Computed values

Lu2In3P5 (P3m1) by r2SCAN+rVV10 => volume 23.5 Å^3/atom
cubic Laves phase LaPt₂ by DFT (r2SCAN) => volume 19.9 Å^3/atom; vs experimental value: volume = 19.58 Å³/atom (diffraction)
RbN (Immm) by r2SCAN+rVV10 => volume 24.6 Å^3/atom
MgZr₃O₄N₂ (P1) by DFT (r2SCAN) => volume 12.4 Å^3/atom
Mn2GeSe5 (P-1) by r2SCAN+rVV10 => volume 22.3 Å^3/atom
LaSc3Si3 (P-1) by DFT (r2SCAN) => volume 21.2 Å^3/atom
GaTi₃N₄ (R3m) by DFT (r2SCAN) => volume 10.1 Å^3/atom
Sr3RuIO9 (R-3) by DFT (r2SCAN) => volume 14.0 Å^3/atom
Cd₂BeTe₃ (P6₁) by r2SCAN+rVV10 => volume 29.9 Å^3/atom
BaBe(CO3)2 (I-42d) by hybrid DFT (HSE06) => volume 12.6 Å^3/atom
ZrTiVMnGe₂ (Pmc2₁) by DFT (r2SCAN) => volume 16.2 Å^3/atom
Ca₃Co₂O₅ (C2) by r2SCAN+U => volume 12.5 Å^3/atom